DFT results

Co6FeV (P-6m2) / PET-OMat-S (machine-learned potential) / lowest q = 0 optical phonon frequency ν_opt (minus sign if imaginary): 142.2 cm⁻¹
Pd2Pt2Co (I4/mmm), at 5 GPa / PBEsol / net magnetization: 0.59 μB per atom
In2ZnAg (R-3m), +2.4% biaxial strain in the (0001) plane / TM (remark: doubtful) / average vF: 9.453 10⁵ m/s
HfBa2O4 (I4/mmm) / r2SCAN / V/N: 16.7 Å^3/atom
beta-acetonitrile (C2H3N) (Cmc21), at 1 GPa / rVV10 / V/N: 8.8 Å^3/atom; vs experimental value: C2H3N (Cmc21) at ambient pressure: volume 10.74 Å³/atom (206 K, diffraction)
CoBa4 (Pm-3m) / PBEsol+DMFT / calculated energy band gap: 0.00 eV
Sn5Pb4Si3 (P3m1), at 2 GPa / vdW-DF3-opt2 / near-Fermi-level density of states (DOS, window half-width ≈ 0.4 eV): 0.231 states/eV per atom
C6H2B2Cl2Se4 (P-1), -3% biaxial strain in the (001) plane, other dimensions held / BEEF-vdW / electron band mass: 1.17 mₑ